Simulation summary

Formula & Symmetry & Case & Functional & Remark & Electron work function [eV] & experiment \\
\hline
BiSbTe3 & - & Si substituting for Bi in a sheet, 12.5% Si & GGA-PBEsol & - & 5.0 & - \\
ZnCdO$_{2}$ & P4/mmm & (110) face, 6.8 Å film & GGA-PBEsol & - & 4.7 & - \\
ZrTaNb$_{2}$N$_{4}$ & P3m1 & (11$\bar{2}$0) face, 7.5 Å film & GGA-PBE & - & 3.8 & - \\
Fe$_{2}$CoCu & Pmmm & (110) face, 8.0 Å film & DFT-LDA & - & 5.4 & - \\
HfSeTe & P3m1 & sheet, 1 layer & DFT-LDA & - & 5.0 & - \\
C (carbon) & R$\bar{3}$m & sheet, 3 layers & r²SCAN & - & 4.3 & C (P63/mmc): work function 4.8 eV (film, 7 layers, Kelvin probe force microscopy in ultra-high vacuum) \\
Mg2AgZn & Fm-3m & (110) surface, 9.4 Å film & r²SCAN & - & 4.0 & - \\
TiReSi & P-62m & (10-10) surface, 7.8 Å film & GGA-PBEsol & - & 4.6 & - \\
MnSi2 & I4/mcm & (101) surface, 7.2 Å film & PW91 & doubtful & 4.7 & - \\
AlB2-type MgB2 & P6/mmm & (11-20) surface, 7.6 Å film & vdW-DF-cx & - & 4.3 & - \\
In$_{2}$SeS & - & antimony-for-selenium substitution (SbSe) in a sheet, 1 in 9 & r²SCAN & doubtful & 6.2 & - \\
marcasite-type ruthenium diantimonide & - & (010) face, 13.3 Å film & DFT-LDA & - & 4.8 & - \\